First-principles data

## LaInGe [P3m1]
revTPSS results
remark: doubtful: it includes the strain energy of another functional's geometry
enthalpy of formation: -0.64 eV atom⁻¹

## Sc2InAlN4 [P4mm]
PET-OMAD-S+D3(BJ) (machine-learned potential) results
atomic volume: 10.7 Å³ per atom

## InGa3PSb2As [Pmm2]
DFT (LDA) results
lowest zone-center optical phonon frequency (negative if imaginary): 52.46 cm⁻¹

## Y2LuAlO6 [R-3]
DFT (PBEsol) results
elastic stiffness c33: 219.3 GPa
elastic stiffness c44: 54.17 GPa
ν (Hill average): 0.279
longitudinal sound velocity vl (polycrystalline): 6.085 km s⁻¹
polycrystalline transverse sound velocity: 3.369 km s⁻¹
Debye temperature from elastic wave velocities: 488.1 K

## SrCoS2O8 [C2/m]
HISS results
calculated band gap: 6.51 eV

## SiGeO4 [P2/c]
DFT (r2SCAN) results
calculated direct band gap: 4.278 eV

## Ta2WB4 [Immm]
hybrid DFT (HSE06) results
enthalpy of formation: -0.60 eV atom⁻¹

## CdGa4Bi4Te [R3m], +1.5% biaxial strain in the (11-20) plane
DFT (r2SCAN) results
a: 4.556 Å
lattice constant c: 56.37 Å
mass density: 6.746 g/cm3
avg. NN distance rNN: 2.760 Å
shortest center-to-vertex distance in the Cd coordination polyhedron: 2.860 Å
maximum first-shell Cd–neighbour separation r_max: 2.899 Å

## MgZn2O3 [P3m1], at 5 GPa
GLLB-SC results
calculated direct band gap: 3.247 eV
lab value: MgZn2O3 (alloy, P63mc): band gap 3.99 eV (film, optical transmission)

## Al2P2Se5S [Cm]
MN15 results
remark: doubtful: it includes the strain energy of another functional's geometry
mixing energy relative to AlPSe3 and AlPS3 in the C2/m structure: 37.94 meV per atom

## W2Cu [Fmmm], on the lattice of W2Ag
DFT (r2SCAN) results
avg. NN distance rNN: 2.717 Å
average distance from the Cu site to its 14 nearest neighbors: 2.955 Å

## Al5P4As [I-4m2]
vdW-DF3-opt1 results
calculated band gap: 1.47 eV

## Sn2PbSi [C2]
DFT (PBEsol) results
remark: without LO-TO splitting
highest optical phonon frequency at Γ: 398 cm⁻¹

## KBeSb [P63/mmc]
hybrid DFT (HSE06) results
calculated band gap: 1.38 eV

## Mg2HgI4 [R-3m]
vdW-DF2 results
elastic stiffness c33: 14.99 GPa
elastic stiffness c44: 3.13 GPa
ν (Hill average): 0.286

## vanadyl arsenate (VAsO5) [P4/nmm]
vdW-DF2 results
average electron effective mass: 1.42 m₀

## keutschite (AgCu2AsS4)
DFT (PBEsol) results
remark: without LO-TO splitting
highest optical phonon frequency at Γ: 335 cm⁻¹

## zinc germanium nitride (ZnGeN2) [R-3m]
DFT (PBEsol) results
remark: doubtful
static dielectric constant ε0: 58.5

## ZrRu2Zn [P4/mmm]
r2SCAN+SOC results
atomic volume: 15.2 Å³ per atom

## Hg4ZnS4Te [Imm2]
HISS results
calculated band gap: 0.55 eV

## WAl2Cu [P4/mmm], on the lattice of WPt2Cu
DFT (r2SCAN) results
DOS near EF (about ±0.2 eV): 0.504 states/eV per atom

## LaAg2GeSi [I4mm], +1.2% biaxial strain in the (001) plane
DFT (r2SCAN) results
out-of-plane strain ε⊥ for the (001) orientation: -1.052 %

## Ga3AlSb4 [Amm2], -1.2% uniaxial strain along [001]
SOGGA results
lowest zone-center optical phonon frequency (negative if imaginary): 35.42 cm⁻¹

## B20 PtAl [P213], +0.8% biaxial strain in the (111) plane
hybrid DFT (HSE06) results
calculated band gap: 0.00 eV
lab value: unstrained PtAl (cubic chiral B20 (FeSi type), P213): band gap 0 eV (metallic, no gap)